At the r2SCAN level, CsRb3Mg2Pb2 in Pm shows a calculated band-gap energy of 0.17 eV.
According to HSE06, La3AsNS in P21/m has a calculated band-gap energy of 0.00 eV.
At the r2SCAN level, tetragonal CoPd$_9$Au$_2$ in P4/mmm, no. 123 shows a calculated band-gap energy of 0.00 eV.
According to HSE06, tetragonal AuSc$_5$Se$_4$ in I4/m, no. 87 has a calculated band-gap energy of 0.00 eV.
At the GW (G0W0@HSE06) level, β-mercury(II) sulfide shows a calculated band-gap energy of 0.48 eV. Measurements on HgS (F-43m) find an optical gap of 0.54 eV (film, absorption edge from transmission and reflection).
At the r2SCAN level, monoclinic La$_3$NiRh in C2/m, no. 12 shows a calculated band-gap energy of 0.00 eV.
According to r2SCAN, cubic MgWPt$_6$ in Fm$\bar{3}$m, no. 225 has a calculated band-gap energy of 0.00 eV.
According to HSE06, trigonal CoSb$_2$O$_6$ (cobalt(II) antimonate) in P321, no. 150 has a calculated band-gap energy of 1.00 eV. As measured, CoSb2O6 (P42/mnm) has an optical gap of 1.82 eV (powder, UV-visible spectroscopy).
According to HSE06, trigonal SrPdPt$_2$Ge$_2$ in P$\bar{3}$m1, no. 164 has a calculated band-gap energy of 0.00 eV.
According to r2SCAN, orthorhombic PdGa$_6$ in Cmcm, no. 63 has a calculated band-gap energy of 0.00 eV.
At the HSE06 level, rhombohedral K$_7$SrBi$_2$B$_{15}$O$_{30}$ in R32, no. 155 shows a calculated band-gap energy of 4.79 eV.
At the HSE06 level, rhombohedral Ta$_3$NbTe$_8$ in R$\bar{3}$m, no. 166 shows a calculated band-gap energy of 0.00 eV.
According to HSE06, Tl2WBr4Cl2 in C2/m, monoclinic has a calculated band-gap energy of 1.07 eV.
At the HSE06 level, MnInCrS4 in Imma shows a calculated band-gap energy of 2.25 eV.
At the HSE06 level, tetragonal Rb$_4$TeSe in P4/mmm, no. 123 shows a calculated band-gap energy of 2.67 eV.
At the HSE06 level, monoclinic K$_2$U$_2$NpS$_6$ in C2/m, no. 12 shows a calculated band-gap energy of 0.42 eV.
According to HSE06, triclinic C$_{20}$H$_{16}$O$_2$ in P$\bar{1}$, no. 2 has a calculated band-gap energy of 2.93 eV.
At the HSE06 level, Pt2TiS6 in C2/m shows a calculated band-gap energy of 1.40 eV.
At the HSE06 level, cubic ScPdAuSn in F$\bar{4}$3m, no. 216 shows a calculated band-gap energy of 0.00 eV.
According to HSE06, K2LiScP2 in Ibam has a calculated band-gap energy of 2.01 eV.
According to HSE06, rhombohedral KPaN$_2$ in R$\bar{3}$m, no. 166 has a calculated band-gap energy of 3.34 eV.
According to HSE06, orthorhombic NbVO$_5$ in Pnma, no. 62 has a calculated band-gap energy of 3.27 eV.
At the HSE06 level, monoclinic Sc$_4$Mo$_2$C$_3$S$_3$ in C2/c, no. 15 shows a calculated band-gap energy of 0.00 eV.
According to HSE06, monoclinic Tl$_3$YBi$_2$Se$_6$ in C2/m, no. 12 has a calculated band-gap energy of 1.21 eV.